First-principles data

| crystal | space group | case | lab value | theory | remark | result |
|---|---|---|---|---|---|---|
| Cl$_3$K | #62 | - | - | DD-r²SCANH | - | bandgap difference (lowest direct − fundamental, DD-r2SCANH) 0.09 eV |
| AgAl$_2$CuTe$_4$ | #115 | - | - | r²SCAN with spin-orbit coupling | - | bandgap computed using r2SCAN with SOC 1.11 eV |
| BiNa$_3$S$_4$ | #114 | - | - | r²SCAN+rVV10 | - | calculated density 3.64 g/cm3; decomposition energy (negative if stable) 157 meV/atom; cohesive energy 3.08 eV atom⁻¹ |
| MgPbY (112) surface | #139 | - | - | PBE | - | vacuum work function 4.0 eV |
| Au/GaAs(110) interface with its 2-plane Si interlayer terminated by H on the Au side | - | - | - | PBEsol | - | log₁₀ of the areal density of midgap states 13.12 per eV and cm²; work per unit area to separate the interface into two free surfaces 0.933 J m⁻² |
| C$_4$Y$_2$Zr$_3$ | #164 | He$_{\mathrm{i}}$ defect | - | r²SCAN | - | binding energy for single-He insertion -1.17 eV; effective volume of one added helium atom 4.5 Å³; net spin moment change of the simulation cell after inserting one helium atom 0.00 μB |
| P$_2$SiTl$_2$ | #72 | - | - | HSE06 | - | theoretical band gap E$_g$ 0.0 eV |
| CaNiGe | Pnma | (001) surface, no spin | - | r²SCAN | - | surface energy 0.7 J m⁻² |
| KBiF4 | I41/amd | - | - | r²SCAN | - | cell volume per atom 16 Å³ per atom |
| C11b PdTi$_2$ (103) surface | - | - | - | r²SCAN | - | vacuum work function 4.2 eV |
| GdIO | #166 | - | - | r²SCAN+rVV10 | - | largest local moment 6.85 μB; spontaneous magnetization 0.00 T; FM stabilisation energy against the most favourable competing order -4 meV per magnetic atom |
| CdCl$_4$Li$_2$ | #65 | - | - | r²SCAN | - | theoretical minimum vertical gap between the valence and conduction bands 4.69 eV |
| HfPt$_2$ (110) surface | #139 | - | - | r²SCAN | - | surface energy 1.5 J m⁻² |
| LiMgPd | #55 | without spin polarization | - | r²SCAN | - | calculated density 4.80 g/cm3; cohesive energy 2.94 eV atom⁻¹; total DOS at the Fermi energy 0.299 per eV per atom |
| thorite (O$_4$SiTh) | - | - | - | HSE06 | - | theoretical minimum vertical gap between the valence and conduction bands 7.03 eV |
| electron-doped F/Ge$_1$Si$_1$/H (ε = +1.2%, n$_{2D}$ = 1.5×10¹³ cm⁻²) | - | - | - | Our DFT code (LDA, rigid bands) | - | Stark-effect gap shift ΔE$_g$ 24 meV |
| CMo$_2$N$_2$Ti | #194 | - | - | r²SCAN | - | calculated density 7.77 g/cm3; decomposition energy (negative if stable) 97 meV/atom; cohesive energy 6.33 eV atom⁻¹; total DOS at the Fermi energy 0.44 per eV per atom |
| PSV | #71 | - | - | PBE | - | calculated density 4.43 g/cm3; decomposition energy (negative if stable) 125 meV/atom; cohesive energy 4.63 eV atom⁻¹; total DOS at the Fermi energy 0.47 per eV per atom |
| NbPRu (210) surface | #62 | - | - | PET-MAD | - | energy of the N$_2$ dissociation transition state, optimised and evaluated with a machine-learned interatomic potential 0.87 eV; non-dissociative N$_2$ adsorption energy for structures optimised and evaluated with a machine-learning interatomic potential -0.64 eV; machine-learned force field (MLFF) energy of side-by-side N$_2$ dissociation products at MLFF-optimized geometries -0.07 eV |
| AlB$_3$Fe$_3$Zn | #63 | - | - | r²SCAN | the magnetic order is undecided | magnetization M 0.5 Bohr magnetons per atom |
| threefold-coordinated oxygen vacancy adjacent to Zr and Sc in polar HfO$_2$ at Δμ(O) = −2 eV | - | - | - | Our DFT code (r²SCAN, Freysoldt) | - | trap depth of the first electron 2.01 eV; relaxation energy (1st e⁻) 0.986 eV; binding energy 0.676 eV |
| Si: silicon with 2 Sb added and 1 Si removed, in charge state +1, structure 110f7d | - | - | - | Our DFT code (PBEsol) | - | energy referenced to the starting point -0.02 eV |
| BrInTe | #14 | - | - | TASK | - | TASK-calculated energy separation between the lowest direct gap and the fundamental gap 0.00 eV |
| AsB$_2$P | #33 | - | - | r²SCAN+rVV10 | - | E$_f$ -0.3 eV atom⁻¹ |
| CuGaMg | #74 | - | - | r²SCAN | - | calculated density 5.69 g/cm3; decomposition energy (negative if stable) 6 meV/atom; cohesive energy 3.02 eV atom⁻¹; total DOS at the Fermi energy 0.26 per eV per atom |
| rock-salt VH | Fm-3m | (331) surface | - | r²SCAN | - | surface energy 2.1 J m⁻² |
| (111)-oriented silicon with a mixed monolayer (⅓ CN, ⅔ F) under an applied strain of +2% | - | - | - | HSE06 | - | ionization potential 8.02 eV |
| GeO$_6$SbTl | #149 | - | - | r²SCAN+rVV10 | - | calculated density 7.74 g/cm3; cohesive energy 4.43 eV atom⁻¹ |
| BaPt | #221 | - | BaPt (P63/mmc): volume 30.01 Å³/atom (293 K, diffraction) | PBE | - | cell volume per atom 28 Å³ per atom |
| InP:Be (N_Be = 10^16.5 cm⁻³, T$_{growth}$ = 1000 °C, anion share = 0.7) | - | - | - | Our DFT code (r²SCAN) | - | decimal logarithm of the hole number density per cubic centimetre 16.49; acceptor ionization energy 0.0331 eV; common logarithm of the compensating charge per cubic centimetre 13.67; dopant chemical potential relative to saturation -0.608 eV |
| NiAs-type PtSb | P63/mmc | (10-10) surface | - | PET-MAD, on a structure that it relaxed and DFT didn't | - | ΔE$_{ads}$ of H* (MLFF energy, MLFF-optimised geometry) -0.11 eV; adsorption energy E$_{ads}$ of CO (structure optimized and energy computed with a machine-learning interatomic potential) -0.62 eV; MLP-predicted E$_{ad}$ of H minus that of CO on the MLP-relaxed structure 0.51 eV |
| GaIn$_3$As$_4$ strained by +2% | - | - | - | VASP (HSE06, coarse mesh) | - | radiative recombination rate constant B 0.576 10⁻¹⁰ cm³/s; log10 of the phononless hole Auger coefficient -27.88 cm⁶/s; min(ΔE$_{ΓX}$, ΔE$_{ΓL}$) 0.689 eV |